NaMgF3 (Pnma): theory against experiment

Shear modulus
- calculated, DFT-HSE06: 45 GPa
- calculated, r2SCAN+D4: 47.3 GPa
- calculated, rev-vdW-DF2: 43.3 GPa
- calculated, DFT-PBE: 40.9 GPa
- calculated, B3LYP: 44.3 GPa
- calculated, HSE06+D3: 47.9 GPa
- calculated, PBE0: 45 GPa
- calculated, BLYP: 40.3 GPa
- calculated, r2SCANh: 47.8 GPa
- calculated, DFT-PBEsol: 43 GPa
- calculated, DFT-r2SCAN: 47 GPa
- calculated, r2SCAN0: 49 GPa
- calculated, revTPSS: 43.7 GPa
- calculated, DFT (LDA): 47.2 GPa
- experiment: 46.7 GPa (orthorhombic perovskite, single crystal, 298 K, isotropic average)

Volume
- calculated, B3LYP: 11.43 Å³/atom
- calculated, DFT-PBEsol: 11.3 Å³/atom
- calculated, OFR2: 11.03 Å³/atom
- calculated, BLYP: 11.89 Å³/atom
- calculated, DFT-PBE: 11.77 Å³/atom
- calculated, AM05: 11.56 Å³/atom
- calculated, PBE0: 11.32 Å³/atom
- calculated, PBEsol, at 300 K with vibrations, on the crystal relaxed again in that: 11.63 Å³/atom
- calculated, DFT-r2SCAN: 11.11 Å³/atom
- calculated, DFT-HSE06: 11.32 Å³/atom
- calculated, revPBE: 12.34 Å³/atom
- calculated, vdW-DF3-opt2: 11.32 Å³/atom
- calculated, BEEF-vdW: 12 Å³/atom
- calculated, DFT (LDA): 10.59 Å³/atom
- experiment: 11.18 Å³/atom (293 K, diffraction)

Bulk modulus
- calculated, DFT-r2SCAN: 78 GPa
- calculated, DFT-PBE: 67.4 GPa
- calculated, DFT (LDA): 84.6 GPa
- calculated, RPA, on the r2SCAN structure: 78.4 GPa
- calculated, vdW-DF-cx: 68.8 GPa
- calculated, DFT-HSE06: 73.9 GPa
- calculated, HSE06+D3: 80.1 GPa
- calculated, PBE0: 73.6 GPa
- calculated, rVV10: 74 GPa
- calculated, optB86b-vdW: 71.9 GPa
- calculated, DFT-PBEsol: 71.75 GPa
- calculated, revPBE: 59.8 GPa
- calculated, BLYP: 66.5 GPa
- calculated, r2SCAN+D4: 79.1 GPa
- experiment: 81 GPa (orthorhombic perovskite, powder, XRD equation of state)
- experiment: 75.7 GPa (orthorhombic perovskite, 298 K, adiabatic, isotropic average)
- experiment: 75.6 GPa (single crystal, Brillouin scattering)